{"compound": "Y3AlO6", "space_group": "R-3", "method": "r2SCANh", "formation enthalpy [eV/atom]": -3.72}
{"compound": "Ca₃Mg₃In₃Si₃SbAs₂", "space_group": "P31m, No. 157", "method": "r2SCANh", "mean atomic volume [Å³/atom]": 24.6}
{"compound": "MgBeS₂", "space_group": "Pna2₁, No. 33", "method": "r²SCAN", "mean atomic volume [Å³/atom]": 18.2}
{"compound": "Li₁₂HgCd₅S₁₂", "space_group": "P4̄2m, No. 111", "method": "r2SCAN+rVV10", "formation enthalpy [eV/atom]": -1.16}
{"compound": "Ni2Pd4GaSi5", "space_group": "P21", "method": "r²SCAN", "mass density [g/cc]": 7.50, "formation energy with respect to competing phases [meV per atom]": 29, "cohesive energy [eV/atom]": 4.83, "total DOS at the Fermi energy [per eV per atom]": 0.24}
{"compound": "strontium oxyapatite (Sr₁₀O(PO₄)₆)", "method": "r²SCAN", "magnetic moment per atom [μ_B/atom]": 0.00}
{"compound": "manganese(II) tungstate", "space_group": "Cmcm, No. 63", "method": "r2SCAN+U", "formation enthalpy [eV/atom]": -2.18, "observed": "MnWO4 (monoclinic, P2/c): formation enthalpy -1305 kJ/mol (298 K)"}
{"compound": "K₇PbPdTa₇O₂₄", "space_group": "R3m, No. 160", "method": "r2SCANh", "calculated E_gap with SO coupling [eV]": 2.08, "mass density [g/cc]": 7.38, "formation energy with respect to competing phases [meV per atom]": 27}
{"compound": "Ge₂SiN₄", "space_group": "R3̄, No. 148", "system": "(101̄0)-oriented surface", "method": "r²SCAN", "surface energy per unit area [J m⁻²]": 1.82}
{"compound": "LiCuZnGeO₄", "space_group": "Pc, No. 7", "method": "HSE06", "calculated smallest direct band-gap energy E_g,dir [eV]": 1.83, "calculated E_gap with SO coupling [eV]": 1.70}
{"compound": "BaLaScOsSiO₃", "space_group": "P4/nmm, No. 129", "method": "r²SCAN", "mass density [g/cc]": 7.27, "formation energy with respect to competing phases [meV per atom]": 137, "cohesive energy [eV/atom]": 6.37, "total DOS at the Fermi energy [per eV per atom]": 0.13}
{"compound": "La5CoS4", "space_group": "I4/m", "method": "r²SCAN", "formation enthalpy [eV/atom]": -1.90}
{"compound": "enargite Cu₃AsS₄", "system": "(100)-oriented surface", "method": "r2SCAN+rVV10", "surface energy per unit area [J m⁻²]": 0.48}
{"compound": "ScMo3", "space_group": "Fm-3m", "system": "(110) surface", "method": "r²SCAN", "vacuum work function [eV]": 4.18}
{"compound": "orthorhombic LaScO3", "space_group": "Pnma", "method": "HSE06", "mean atomic volume [Å³/atom]": 13.2, "observed": "volume 13.31 Å³/atom (diffraction)"}
{"compound": "Sc3Se3S", "space_group": "I4132", "method": "r²SCAN", "magnetic moment per atom [μ_B/atom]": 0.00}
{"compound": "Sr12BiV7O32", "space_group": "P1", "method": "r²SCAN", "mass density [g/cc]": 4.71, "formation energy with respect to competing phases [meV per atom]": 22, "cohesive energy [eV/atom]": 5.81}
{"compound": "CuTaO₃", "space_group": "C2/m, No. 12", "method": "r2SCAN+U+rVV10", "magnetic moment per atom [μ_B/atom]": 0.00}
{"compound": "RbUN₂F", "space_group": "P4/mmm, No. 123", "system": "face: (0 0 1)", "method": "r²SCAN", "weighted surface energy of the Wulff shape [J m⁻²]": 0.70, "relative area of the most exposed facet family in the Wulff construction [%]": 33, "particle flatness (Wulff model)": 1.29, "elongation of the equilibrium crystal shape": 1, "Wadell sphericity of the Wulff polyhedron": 0.91, "E_form (5 nm NP) [eV/atom]": -1.733}
{"compound": "Hf18Nb8CuC18N9", "space_group": "R-3m", "system": "no spin", "method": "r²SCAN", "calculated electronic band gap [eV]": 0.00}
{"compound": "Pt2B", "space_group": "Cmcm", "system": "(010) surface", "method": "r2SCAN+rVV10", "vacuum work function [eV]": 5.33}
{"compound": "RhZnP", "space_group": "Pnma, No. 62", "method": "r²SCAN", "shear modulus of elasticity [GPa]": 38, "E-modulus [GPa]": 105}
{"compound": "Sr₆In₂NF", "space_group": "I4/mmm, No. 139", "method": "r²SCAN", "mass density [g/cc]": 4.42, "formation energy with respect to competing phases [meV per atom]": -11, "cohesive energy [eV/atom]": 3.25, "total DOS at the Fermi energy [per eV per atom]": 0.35}
{"compound": "InB₃P₄", "space_group": "I4̄2m, No. 121", "method": "DD-r2SCANH with spin-orbit coupling", "E_g^dir − E_g (DD-r2SCANH) [eV]": 0.00}